## tetragonal InPtRhHf (I-4m2)
MACE-MPA-0 (machine-learned potential) results
elastic stiffness c44: 80.40 GPa
Poisson's ratio (Voigt–Reuss–Hill average): 0.360
longitudinal sound speed in the polycrystalline material: 4.190 km/s
polycrystalline transverse sound velocity: 1.958 km/s
Θ_D (elastic): 253.6 K

## rhombohedral HfSrP2 (R3m)
PET-MAD-S 1.6 (machine-learned potential) results
elastic stiffness c44: 48.55 GPa
Poisson's ratio (Voigt–Reuss–Hill average): 0.239
longitudinal sound speed in the polycrystalline material: 4.969 km/s
polycrystalline transverse sound velocity: 2.909 km/s
Θ_D (elastic): 338.2 K

## rhombohedral SnPbPo2 (R-3m)
PET-MAD-S 1.6 (machine-learned potential) results
elastic stiffness c44: 31.84 GPa
Poisson's ratio (Voigt–Reuss–Hill average): 0.366
longitudinal sound speed in the polycrystalline material: 2.505 km/s
polycrystalline transverse sound velocity: 1.150 km/s
Θ_D (elastic): 117.1 K

## rhombohedral ordered In0.5Ga0.5P0.25Sb0.75 (R-3m)
PET-OMAD-S (machine-learned potential) results
elastic stiffness c44: 28.85 GPa
Poisson's ratio (Voigt–Reuss–Hill average): 0.353
longitudinal sound speed in the polycrystalline material: 3.494 km/s
polycrystalline transverse sound velocity: 1.667 km/s
Θ_D (elastic): 195.1 K

## rhombohedral Ti3Zr2Hf2N7 (R3m)
PET-OMat-S (machine-learned potential) results
elastic stiffness c44: 166.3 GPa
Poisson's ratio (Voigt–Reuss–Hill average): 0.256

## tetragonal Al2PBi (I-42d)
PET-MAD-S 1.6 (machine-learned potential) results
elastic stiffness c44: 44.22 GPa
Poisson's ratio (Voigt–Reuss–Hill average): 0.263
longitudinal sound speed in the polycrystalline material: 4.691 km/s
polycrystalline transverse sound velocity: 2.660 km/s
Θ_D (elastic): 298.5 K

## tetragonal Al3Ni2Rh (P4/mmm)
MACE-MPA-0 (machine-learned potential) results
elastic stiffness c44: 110.1 GPa
Poisson's ratio (Voigt–Reuss–Hill average): 0.303
longitudinal sound speed in the polycrystalline material: 6.597 km/s
polycrystalline transverse sound velocity: 3.509 km/s
Θ_D (elastic): 502.7 K

## tetragonal Li2RuZr3 (P4/mmm)
PET-OMAD-S (machine-learned potential) results
elastic stiffness c44: 42.27 GPa
Poisson's ratio (Voigt–Reuss–Hill average): 0.335
longitudinal sound speed in the polycrystalline material: 4.416 km/s
polycrystalline transverse sound velocity: 2.198 km/s
Θ_D (elastic): 281.9 K

## tetragonal PdRhTi4 (P4/mmm)
PET-MAD-S 1.6 (machine-learned potential) results
elastic stiffness c44: 90.58 GPa
Poisson's ratio (Voigt–Reuss–Hill average): 0.310
longitudinal sound speed in the polycrystalline material: 5.519 km/s
polycrystalline transverse sound velocity: 2.898 km/s
Θ_D (elastic): 386.2 K

## rhombohedral Bi2YLa (R-3m)
PET-OMat-S (machine-learned potential) results
elastic stiffness c44: 37.03 GPa
Poisson's ratio (Voigt–Reuss–Hill average): 0.291
longitudinal sound speed in the polycrystalline material: 3.203 km/s
polycrystalline transverse sound velocity: 1.740 km/s
Θ_D (elastic): 177.8 K

## tetragonal NiPtFe2 (I-4m2)
PET-OMat-S (machine-learned potential) results
elastic stiffness c44: 92.46 GPa
Poisson's ratio (Voigt–Reuss–Hill average): 0.336
longitudinal sound speed in the polycrystalline material: 4.705 km/s
polycrystalline transverse sound velocity: 2.341 km/s
Θ_D (elastic): 335.4 K

## trigonal Al2VTi3C2 (P-3m1)
PET-MAD-S 1.6 (machine-learned potential) results
elastic stiffness c44: 126.1 GPa
Poisson's ratio (Voigt–Reuss–Hill average): 0.165

## Co2Ni (I41/amd)
MEAM (force field) results
elastic stiffness c44: 113.3 GPa
Poisson's ratio (Voigt–Reuss–Hill average): 0.300
longitudinal sound speed in the polycrystalline material: 6.139 km/s
polycrystalline transverse sound velocity: 3.281 km/s
Θ_D (elastic): 490.6 K

## TaRu3Si2 (P4/mmm)
PET-OMat-S (machine-learned potential) results
elastic stiffness c44: 75.58 GPa
Poisson's ratio (Voigt–Reuss–Hill average): 0.332
longitudinal sound speed in the polycrystalline material: 5.767 km/s
polycrystalline transverse sound velocity: 2.894 km/s
Θ_D (elastic): 403.9 K

## tetragonal Al3CuPd2 (P4/mmm)
PET-MAD-S 1.6 (machine-learned potential) results
elastic stiffness c44: 97.33 GPa
Poisson's ratio (Voigt–Reuss–Hill average): 0.322
longitudinal sound speed in the polycrystalline material: 5.425 km/s
polycrystalline transverse sound velocity: 2.780 km/s
Θ_D (elastic): 386.9 K

## trigonal Al2Ga2YLa (P-3m1)
PET-MAD-S 1.6 (machine-learned potential) results
elastic stiffness c44: 51.53 GPa
Poisson's ratio (Voigt–Reuss–Hill average): 0.234
longitudinal sound speed in the polycrystalline material: 5.018 km/s
polycrystalline transverse sound velocity: 2.957 km/s
Θ_D (elastic): 344.8 K

## tetragonal VHf4C5 (I4/mmm)
PET-MAD-S 1.6 (machine-learned potential) results
elastic stiffness c44: 145.3 GPa
Poisson's ratio (Voigt–Reuss–Hill average): 0.206
longitudinal sound speed in the polycrystalline material: 6.284 km/s
polycrystalline transverse sound velocity: 3.824 km/s
Θ_D (elastic): 551.8 K

## Sc7AlN8 (R-3m)
SevenNet-0+D3(BJ) (machine-learned potential) results
elastic stiffness c44: 117.0 GPa
Poisson's ratio (Voigt–Reuss–Hill average): 0.277

## trigonal Al3Ru6TaTi2 (P-3m1)
PET-OMat-S (machine-learned potential) results
elastic stiffness c44: 93.48 GPa
Poisson's ratio (Voigt–Reuss–Hill average): 0.305
longitudinal sound speed in the polycrystalline material: 6.034 km/s
polycrystalline transverse sound velocity: 3.197 km/s
Θ_D (elastic): 437.7 K

## Nb2CoNi3 (P63/mmc)
r2SCAN meta-GGA results
remark: doubtful
elastic stiffness c44: 73.55 GPa
Poisson's ratio (Voigt–Reuss–Hill average): 0.286
longitudinal sound speed in the polycrystalline material: 5.593 km/s
polycrystalline transverse sound velocity: 3.064 km/s
Θ_D (elastic): 435.0 K

## Ni2AgAl3 (P3m1)
PET-OMat-S (machine-learned potential) results
elastic stiffness c44: 39.00 GPa
Poisson's ratio (Voigt–Reuss–Hill average): 0.350
longitudinal sound speed in the polycrystalline material: 5.261 km/s
polycrystalline transverse sound velocity: 2.526 km/s
Θ_D (elastic): 349.7 K

## cubic AlZnRhIr (F-43m)
optB88-vdW results
elastic stiffness c44: 107.4 GPa
Poisson's ratio (Voigt–Reuss–Hill average): 0.291
longitudinal sound speed in the polycrystalline material: 5.310 km/s
polycrystalline transverse sound velocity: 2.885 km/s
Θ_D (elastic): 399.3 K

## tetragonal Ni3Pt5Fe2 (P4/mmm)
EAM (force field) results
elastic stiffness c44: 87.85 GPa
Poisson's ratio (Voigt–Reuss–Hill average): 0.381
longitudinal sound speed in the polycrystalline material: 4.156 km/s
polycrystalline transverse sound velocity: 1.824 km/s
Θ_D (elastic): 262.9 K

## ZrTi2In5 (I4/mmm)
PET-OMat-S (machine-learned potential) results
elastic stiffness c44: 49.65 GPa
Poisson's ratio (Voigt–Reuss–Hill average): 0.274
longitudinal sound speed in the polycrystalline material: 4.280 km/s
polycrystalline transverse sound velocity: 2.388 km/s
Θ_D (elastic): 286.7 K

## LiAgSc2Se4 (I-4)
PET-OMAD-S (machine-learned potential) results
elastic stiffness c44: 11.07 GPa
maximum phonon frequency at Γ (simulation cell): 310.8 cm-1
Poisson's ratio (Voigt–Reuss–Hill average): 0.401
longitudinal sound speed in the polycrystalline material: 3.513 km/s
polycrystalline transverse sound velocity: 1.427 km/s
Θ_D (elastic): 162.1 K

## TiPdNiGa (F-43m)
GGA-PBEsol results
elastic stiffness c44: 73.83 GPa
Poisson's ratio (Voigt–Reuss–Hill average): 0.419

## trigonal Al3Sc9O2 (P-3m1)
MACE-MPA-0 (machine-learned potential) results
elastic stiffness c44: 42.65 GPa
Poisson's ratio (Voigt–Reuss–Hill average): 0.233

## rhombohedral Al7Nb4Ta2 (R-3m)
SevenNet-l3i5 (machine-learned potential) results
elastic stiffness c44: 47.86 GPa
maximum phonon frequency at Γ (simulation cell): 584.2 cm-1
ΔE_mix vs. R-3m Ta6Al7 and R-3m Nb6Al7: -8.345 meV/atom
Poisson's ratio (Voigt–Reuss–Hill average): 0.334
longitudinal sound speed in the polycrystalline material: 5.772 km/s
polycrystalline transverse sound velocity: 2.882 km/s

## tetragonal barium zirconium oxide (I4/mcm)
CHGNet 0.3.0 (machine-learned potential) results
remark: doubtful
elastic stiffness c44: 54.52 GPa
Poisson's ratio (Voigt–Reuss–Hill average): 0.299
longitudinal sound speed in the polycrystalline material: 6.434 km/s
polycrystalline transverse sound velocity: 3.447 km/s
Θ_D (elastic): 460.6 K
experiment: BaZrO3 (Pm-3m): Poisson's ratio 0.237 (polycrystal, 96% dense, 298 K), Debye temperature 544 K (from elastic constants, ultrasonic pulse echo)

## Mg2Sc2Ag3Zn (P-4m2)
PET-MAD-S 1.6 (machine-learned potential) results
elastic stiffness c44: 44.45 GPa
Poisson's ratio (Voigt–Reuss–Hill average): 0.320

## tetragonal AlHg2AgTe4 (I-42m)
GGA-PBEsol results
elastic stiffness c44: 22.36 GPa
Poisson's ratio (Voigt–Reuss–Hill average): 0.345
longitudinal sound speed in the polycrystalline material: 3.144 km/s
polycrystalline transverse sound velocity: 1.530 km/s
Θ_D (elastic): 160.9 K

## orthorhombic Cu2YSi2 (Fmmm)
MACE-MPA-0 (machine-learned potential) results
elastic stiffness c44: 81.36 GPa
Poisson's ratio (Voigt–Reuss–Hill average): 0.257
longitudinal sound speed in the polycrystalline material: 6.032 km/s
polycrystalline transverse sound velocity: 3.451 km/s
Θ_D (elastic): 453.3 K